Simulation summary

With TPSS, we obtain for D019 Ir3Mo a formation energy of -0.34 eV/atom.

With MACE-MPA-0+D3(BJ) (machine-learned potential), we obtain for CdCl6CsGa (P312) (remark: without LO-TO splitting) a highest zone-center phonon frequency of 273 cm-1.

Calculations on BaSr3O4 (Pm-3m) (+2% biaxial strain in the (001) plane, other dimensions held) with LDA+SOC yield an energy relative to the unstrained cell of 9.627 meV/atom and a mean in-plane stress, positive in tension of 4.202 GPa.

Calculations on Sb4VW (Cm) with AM05 yield a formation energy of 0.06 eV/atom.

Calculations on CV2 (P-3m1) with GFN1-xTB (tight binding) yield a volume of 10.8 Å³/atom. In the lab, CV2 (Pbcn) shows a volume of 10.99 Å³/atom (diffraction).

Calculations on tantalum monoxide (R-3m) (external pressure of 8 GPa) with vdW-DF3-opt1 yield a volume of 10.6 Å³/atom. In the lab, TaO (Fm-3m) at ambient pressure shows a volume of 10.81 Å³/atom (diffraction).

With PET-OMat-S (machine-learned potential), we obtain for AlB3NAs3 (Pm) a formation energy of 0.23 eV/atom.

Calculations on ScHf2N2 (Immm) (on the lattice of ScTi2N2) with r²SCAN yield a density of states within about 0.2 eV of the Fermi level of 0.497 states/eV per atom, a Drude plasma energy (mean over directions) of 4.353 eV and a resistivity times mean free path, ρλ (mean over directions) of 12.85 10⁻¹⁶ Ω m².

Calculations on AlGa4P6Tl (P3m1) with LDA yield a theoretical smallest direct gap of 0.784 eV.

Calculations on RuCoNiAl3 (P4mm) with HSE03 yield an elastic constant C33 of 367.1 GPa, an elastic constant C44 of 122.5 GPa, a Poisson's ratio (Hill average) of 0.235, a longitudinal speed of sound in a polycrystal of 7.223 km/s, a transverse speed of sound in a polycrystal of 4.249 km/s and an elastic Debye temperature of 610.4 K.

With PET-MAD-S 1.6 (machine-learned potential), we obtain for Ra2SrHf2O7 (I4/mmm) (remark: without LO-TO splitting) a highest zone-center phonon frequency of 744 cm-1.

Calculations on ordered Ga0.8Al0.2N (I-4m2) (external pressure of 2 GPa) with r²SCAN yield a lattice constant a of 3.158 Å, a lattice constant c of 22.29 Å, a density of 5.617 g/cm³, a mean distance to the nearest neighbour of 1.926 Å, a shortest distance from Al to its first shell of neighbours of 1.890 Å and a longest distance from Al to its first shell of neighbours of 1.890 Å.

With r²SCAN+rVV10, we obtain for TiSn3S5Se3 (P3m1) (remark: without LO-TO splitting) a highest zone-center phonon frequency of 359 cm-1.

Calculations on La3O2Sn (Fmmm) with MS-B86bl yield a density of states within about 0.4 eV of the Fermi level of 0.412 states/eV per atom.

Calculations on HfO10Ta2W (P4mm) (+1.8% shear deformation between [110] and [001]) with r²SCAN+SOC yield an energy relative to the unstrained cell of 0.232 meV/atom and a shear stress of 0.338 GPa.

Calculations on AgF6InRb (C2) with SCAN+rVV10 yield a formation energy of -2.31 eV/atom.